First-principles data

FrSc(CO3)2 in C2/c by DFT-HSE06 => computed band gap 5.4 eV
InGaS3 in P1 by DFT-HSE06 => computed band gap 1.6 eV [measured: InGaS3 (P61): band gap 2.73 eV (imaging spectroscopic ellipsometry)]
C18H18O4S2 in C2 by DFT-HSE06 => computed band gap 3.4 eV
AgGaGeS4 in I-4 by DFT-HSE06 => computed band gap 3.1 eV [measured: AgGaGeS4 (Fdd2): band gap 2.8 eV]
cesium thallium chloride (CsTl4Cl5) in Immm by DFT-HSE06 => computed band gap 3.5 eV
LiSr2SiO4F in P2_1/m by DFT-HSE06 => computed band gap 6.7 eV
MnIn2TiO6 in R3 by r2SCAN+U => computed band gap 1.6 eV
lithium thallium iron chloride (LiTlFe2Cl8) in C2/m by DFT-HSE06 => computed band gap 3.2 eV
silver molybdenum fluoride (AgMoF6) in P-1 by r2SCAN+U => computed band gap 1.1 eV
Mg17PdZn11 intermetallic in Cm by DFT-r2SCAN => computed band gap 0.0 eV
Sc5O5N in C2/m by DFT-r2SCAN => computed band gap 0.0 eV
Zr3TiMn8 intermetallic in P3m1 by DFT-r2SCAN => computed band gap 0.0 eV
lead mercury iodide (PbHgI2) in R3m by DFT-HSE06 => computed band gap 2.3 eV
bismuth magnesium oxide (Bi2MgO5) in Cmcm by DFT-HSE06 => computed band gap 0.0 eV
RuPt intermetallic in P4/nmm by DFT-HSE06 => computed band gap 0.0 eV
lanthanum iridium gallium germanide (LaIr2GaGe) in P4/nmm by DFT-HSE06 => computed band gap 0.0 eV
La4Ni3FeO12 in P-1 by r2SCAN+U => computed band gap 0.0 eV
cesium gadolinium copper sulfide (Cs2Gd4Cu4S9) in C2/m by DFT-HSE06 => computed band gap 1.7 eV
MoNi2Pt intermetallic in Pnma by DFT-r2SCAN => computed band gap 0.0 eV
orthorhombic-I ZrO2 in Pbca by DFT-HSE06 => computed band gap 5.4 eV [measured: ZrO2 (phase not stated): band gap 5.8 eV (indirect)]
rubidium cerium indium iodide (RbCeIn2I6) in R3 by r2SCAN+U => computed band gap 1.6 eV
Rb5Br2Cl3 in C2/m by DFT-HSE06 => computed band gap 5.7 eV
samarium uranium sulfide (Sm2US5) in Pnma by DFT-HSE06 (remark: 4f levels left out) => computed band gap 1.5 eV
Mg5ScS6 in C2/m by DFT-HSE06 => computed band gap 0.7 eV